Calculated properties

Formula	Space group	Case	Method	Remark	Calculated band gap [eV]	measured
AgBiSe2	Fd-3m	-	r2SCAN	-	0.78	AgBiSe2 (P-3m1): band gap 0.6 eV (at an unstated temperature)
Ni₂B	C2/m	treated as non-magnetic	r2SCAN	-	0.00	Ni2B (I4/mcm): band gap 0 eV (metallic, no gap)
Rb₂CsAs	P-3m1	-	HSE06	-	0.46	-
Co₃Ge	Pm-3m	-	r2SCAN	-	0.00	-
Li₂PdC₂O₆	P-1	-	HSE06	-	3.86	-
NbZrN₃	R-3	-	DD-r2SCANH with spin-orbit coupling	-	2.34	-
ZnHf	Pm-3m	-	r2SCAN	-	0.00	-
Rb2NaBiF6	Fm-3m	-	r2SCAN+rVV10	-	5.52	-
olivine-type Ca₂SiSe₄	-	-	r2SCANh	-	3.50	-
Pt₃Ba₃F₁₆	P-1	-	GW (G₀W₀@HSE06)	-	5.71	-
Sr6MgPdHg2	Immm	-	r2SCAN	-	0.00	-
BaP₃	C2/m	-	HSE06	-	0.43	-
K₂H₄Si₃B₂O₁₂	Fdd2	-	HSE06	-	7.49	-
CaNb3O6	Immm	-	r2SCAN	-	0.16	-
W₃TeSe₂S₃	Cm	-	HSE06	-	1.50	-
PdKAs₃	Cmcm	-	HSEsol	-	0.79	-
BaSbO₃	Fm-3m	-	r2SCANh	-	1.58	smallest direct gap 2.54 eV (breathing-distorted cubic perovskite, powder, 300 K, diffuse reflectance spectroscopy)
KZnScTe3	Cmcm	-	HSE06	-	1.76	-
CsLiZn2Se3	P2221	-	r2SCAN	-	2.20	-
NbNd₂KO₆	C2/m	-	HSE06	4f levels left out	5.17	-
SnAs2S	Pmn21	-	HSE06	-	0.85	-
RbAlSe₂O₈	P-3m1	-	r2SCAN	-	3.94	-
Cd₃SiO₅	P4/nmm	-	DD-r2SCANH with spin-orbit coupling	-	3.53	-
AlGaNa₂Te₄	I-42m	-	HSE06	-	1.42	-